Calculated properties

stannite-type HgCu2GeS4 by r2SCAN meta-GGA -> mean atomic volume 19.9 A^3/atom [observed: volume 19.84 Å³/atom (diffraction)]
CdGa4As4Se (R3m), Mg on Ga's site, site 3a at 0 0 0.2 by r²SCAN with HSE06 band edges -> (−/0) defect level above the top of the valence band 0.04 eV, (−/0) defect level below the bottom of the conduction band 1.07 eV
Mg3CaSiN4 (I4_1/a), (001) surface, Ca-terminated, with N beneath, from the bulk band edges by r2SCAN meta-GGA -> E_vac − E_VBM 3.37 eV
chalcopyrite CuBS2, H interstitial, in the growth that favours it most by r²SCAN with HSE06 band edges -> ΔE_f(q = +1) with the Fermi energy at the VBM 1.22 eV, ΔE_f(q = -1) with the Fermi energy at the VBM 3.51 eV